Computed values

| Formula | Space group | System | Functional | Remark | Result | experiment |
|---|---|---|---|---|---|---|
| TiNbMoRh | #216 | - | SevenNet-0 (machine-learned potential) | - | ΔH<sub>f</sub> -0.44 eV atom⁻¹ | - |
| cassiterite (SnO<sub>2</sub>) | - | - | AM05 | - | V/N 12.2 Å3/atom | volume = 11.92 Å³/atom (diffraction) |
| ScInN<sub>2</sub> | #123 | strained +3.6% in shear between [001] and [110] | LDA | - | E(ε) − E(0) 6.299 meV per atom; shear component of the stress tensor 4.798 GPa | - |
| CuAgI<sub>2</sub> | #115 | - | vdW-DF | - | K<sub>0</sub> 26 GPa | - |
| WMoN<sub>2</sub> | #187 | - | GGA-PBEsol | - | theoretical density 12.78 g/cm^3; mean nearest-neighbor separation 2.161 angstrom; cell parameter a 2.846 angstrom; cell length c 5.701 angstrom; W-site bond length averaged over the 6 nearest neighbours 2.146 angstrom | - |
| rock-salt KI | - | at 3 gigapascals | GGA-PBE | - | VRH Poisson's ratio 0.352 | KI (Fm-3m) at ambient pressure: Poisson's ratio = 0.265 (298.15 K) |
| wurtzite SiGe | - | +3.6% equibiaxial strain in (0001) | HSE | - | theoretical band gap E<sub>g</sub> 0.45 eV | Si0.5Ge0.5 (alloy, amorphous): optical gap = 1.45 eV (film, hydrogenated a-Si,Ge:H, about 50 at.% Ge, glow discharge, Tauc plot) |
| In2AlAs3 | I-4m2 | - | HSE06@PBE | - | theoretical minimum direct band gap 1.014 eV | - |
| Cd2SeS | Cm | - | GGA-PBEsol | - | V/N 26.5 Å3/atom | - |
| Ge<sub>3</sub>Si | #156 | -1.5% equibiaxial strain in (0001) | GGA-PBEsol | - | V/N 21.4 Å3/atom | - |
| delafossite CuAlO<sub>2</sub> | #166 | - | GGA-PBEsol | - | V/N 9.9 Å3/atom | volume = 10.04 Å³/atom (diffraction) |
| LiBC | #194 | at 6 gigapascals | GGA-PBEsol | - | theoretical band gap E<sub>g</sub> 0.76 eV | - |
| GaAlSb<sub>2</sub> | #115 | +1.2% equibiaxial strain in (001) | PBE+D3 | - | reciprocal of the direction-averaged inverse hole effective mass 0.068 m0; E(ε) − E(0) 2.183 meV per atom; mean in-plane normal stress in the tension-positive convention 0.938 GPa | - |
| Hf2RuC | P63/mmc | - | MACE-MPA-0 (machine-learned potential) | - | frequency of the lowest Γ-point optical mode (negative values denote imaginary frequencies) 35.21 cm-1 | - |
| diamond (C) | - | [001] axis strained by +1.6%, remaining dimensions unchanged | GW (G0W0 from PBE) | - | theoretical band gap E<sub>g</sub> 5.25 eV | unstrained C (diamond, Fd-3m): band gap = 5.5 eV (298 K) |
| hexagonal close-packed Lu | - | - | PET-OMat-S (machine-learned potential) | - | K<sub>0</sub> 39 GPa | bulk modulus = 47.6 GPa (CRC handbook value) |
| NaCl-type ScBi | - | - | PET-OMAD-S (machine-learned potential) | - | G<sub>H</sub> 35.04 GPa; Young's modulus (Voigt–Reuss–Hill average) 87.70 GPa; elastic stiffness c11 146.4 GPa; elastic stiffness c12 15.00 GPa; elastic stiffness c44 22.37 GPa; VRH Poisson's ratio 0.251 | - |
| diamond cubic Si | #227 | - | spline MEAM (force field) | - | V/N 20.0 Å3/atom | volume = 20.02 Å³/atom (298 K, diffraction) |
| CsNaS | #129 | at 0.5 gigapascals | GGA-PBEsol | without LO-TO splitting | highest phonon wavenumber at q = 0 (without LO–TO splitting) 222 cm-1 | - |
| fcc Re | - | - | r²SCAN | - | V/N 14.7 Å3/atom | Re (P63/mmc): volume = 14.71 Å³/atom (diffraction) |
| half-Heusler LiInGe | F-43m | - | PET-OMAD-S (machine-learned potential) | - | G<sub>H</sub> 30.79 GPa; Young's modulus (Voigt–Reuss–Hill average) 75.46 GPa; elastic stiffness c11 79.92 GPa; elastic stiffness c12 28.71 GPa; elastic stiffness c44 34.83 GPa; VRH Poisson's ratio 0.225 | - |
| Mg<sub>8</sub>Sn<sub>3</sub>Ge | #221 | - | GGA-PBEsol | - | S-wave velocity of the polycrystalline material 2.872 km/s; θ<sub>D</sub>^el 326.5 K | - |
| ZnO | #216 | -2.4% [110] uniaxial strain | GGA-PBEsol | - | reciprocal of the direction-averaged inverse hole effective mass 0.338 m0; G<sub>H</sub> 37.81 GPa; Young's modulus (Voigt–Reuss–Hill average) 104.7 GPa; E(ε) − E(0) 2.710 meV per atom; uniaxial stress (tension positive) -2.655 GPa | unstrained ZnO (P63mc): shear modulus = 45.6 GPa (polycrystal, 298 K), Young's modulus = 123.5 GPa (bulk reference value, conventional grain size); unstrained ZnO (wurtzite, P63mc): hole mass = 0.59 m_e |
| ZnInAlO<sub>4</sub> | #160 | - | RPBE | - | ΔH<sub>f</sub> -1.87 eV atom⁻¹ | - |
| GaInN<sub>2</sub> | #115 | - | PET-OMAD-S (machine-learned potential) | - | elastic stiffness c44 95.10 GPa; VRH Poisson's ratio 0.300; H<sub>V</sub> (empirical estimate) 10.60 GPa; isotropic aggregate V<sub>P</sub> 6.097 km/s; S-wave velocity of the polycrystalline material 3.259 km/s; θ<sub>D</sub>^el 456.9 K | - |
| LaYO3 | P3m1 | at 1.5 GPa | GGA-PBEsol | - | V/N 14.5 Å3/atom | - |
| wurtzite BP | - | +2% [0001] uniaxial strain | PBEsol on HSE06 bands+SOC | doubtful | one-third of the trace of the electron mobility tensor at 300 K 3193 cm²/(V s); electron mobility parallel to the applied stress at 300 K 4411 cm²/(V s); average electron mobility perpendicular to the stress at 300 K 2584 cm²/(V s); isotropically averaged hole mobility (T = 300 K) 1905 cm²/(V s); longitudinal hole mobility μ<sub>h</sub> (along the stress, T = 300 K) 1520 cm²/(V s); 300 K mobility of holes averaged over directions perpendicular to the stress 2097 cm²/(V s) | BP (F-43m): hole mobility = 500 cm²/(V s) (1e+18 carriers per cm³, 295 K); unstrained BP (F-43m): electron mobility = 40 cm²/(V s) (300 K) |
| gamma-MoC | P-6m2 | at 2.5 GPa | GGA-PBE | - | D(E) averaged from about 0.2 eV below to about 0.2 eV above E<sub>F</sub> 0.210 states/eV per atom; mean magnitude of the group velocity on the Fermi surface 5.616 10⁵ m/s | - |
| antifluorite Li2S | Fm-3m | - | LDA | - | reciprocal of the direction-averaged inverse hole effective mass 0.679 m0 | - |
| zinc-blende GaP | #216 | -3% biaxial strain in (111), no Poisson relaxation | HSE | - | theoretical minimum direct band gap 3.226 eV | unstrained GaP (zincblende, F-43m): smallest direct gap = 2.78 eV (300 K) |
| LiScS<sub>2</sub> | #166 | at 8 gigapascals | LDA | - | conduction-band effective mass 0.42 m0 | - |
| rock-salt LuS | #225 | +1.5% biaxial strain in (001), no Poisson relaxation | r²SCAN | - | phonon-limited basal-plane resistivity at 300 K 42.79 uOhm cm; phonon-limited electrical resistivity ρ<sub>c</sub> at 300 K 35.60 uOhm cm; electron-phonon coupling constant λ 1.235; average distance an electron travels between collisions at 300 K 2.496 nm | - |